tetragonal SrCu2O2 (I41/amd, tetragonal), pH: 7 / a Pourbaix diagram (r2SCAN, with tabulated energies of ions and oxides) / aqueous decomposition free energy ΔG_pbx at 1.23 V and pH 7: 0.60 eV per atom / proportion of atoms other than O and H forming aqueous or gaseous species at 1.23 V and pH 7: 33 % / Pilling–Bedworth ratio for the O-containing solids formed at pH 7 and 1.23 V: 0.6
Sc3MnC4 (Immm) / r²SCAN / largest atom-resolved magnetic moment: 2.57 μ_B / magnetization: 0.00 T / spin polarization ratio at the Fermi energy (absolute value): 0.00 % / energy of the lowest non-ferromagnetic order relative to the ferromagnetic state: -44 meV per magnetic atom
hexagonal Gd2O2S (P-3m1, trigonal) / r²SCAN / theoretical density: 7.33 g/cm³ / E_compound − E_competing phases: -119 meV/atom / cohesive energy Ec: 6.76 eV per atom; vs experiment: density 7.34 g/cm³
monoclinic TaV2W2Si10(20-1) slab (C2, monoclinic) / r²SCAN / E_surf: 2.21 J m-2
tetragonal SrCu2GeS4 (I-42m, tetragonal) / HSE / theoretical lowest direct bandgap: 1.97 eV / theoretical Eg^SOC: 1.97 eV; vs experiment: SrCu2GeS4 (trigonal): band gap 2.8 eV
CuAu2SbO4 (P1) / HSE / theoretical lowest direct bandgap: 0.88 eV / theoretical Eg^SOC: 0.52 eV
B4C (Cm), face: (0 1 0) / a search for surface states (r2SCAN) / theoretical part of the energy gap Eg taken up by surface states: 2.32 eV / theoretical band gap narrowing due to occupied surface states: 0.41 eV / theoretical extent of unoccupied surface states into the band gap: 1.92 eV
cubic Cs3BiSe3 (P213, cubic), V_{Se}^{0} defect, Se-rich / r²SCAN / energy of formation: 2.22 eV
tetragonal Pt4Zn3Ga(114) slab (I4/mmm, tetragonal) / RPBE / RPBE-calculated hydrogen adsorption energy ΔE_H*: -0.21 eV / RPBE-calculated sulfur adsorption energy ΔE_S*: -0.917 eV / ΔE_H* − ΔE_S* (RPBE): 0.71 eV
Rb2MoO4 (Pnma), (210) surface / r2SCAN+rVV10 / E_surf: 0.40 J m-2
hexagonal TaSi2(10-11) slab / the study of adsorption in HSE06+D4 (starting from r2SCAN's structures) / ΔE_ads of H (HSE06-D4): -0.272 eV
monoclinic NiZr24W7N48 (Cm, monoclinic) / r²SCAN / elastic shear modulus: 81 GPa / elastic modulus: 212 GPa
hexagonal LuCuIn (P-62m, hexagonal) / r²SCAN / theoretical band-gap energy: 0.00 eV
Sr3Pt2Ga (Pnma) / r²SCAN / elastic shear modulus: 17 GPa / elastic modulus: 45 GPa
trigonal YRu2O6 (P-31m, trigonal) / r²SCAN / largest atom-resolved magnetic moment: 1.34 μ_B / magnetization: 0.00 T / energy of the lowest non-ferromagnetic order relative to the ferromagnetic state: -13 meV per magnetic atom
tetragonal Y4P3Se (I4/mmm, tetragonal) / r²SCAN / compression modulus: 90 GPa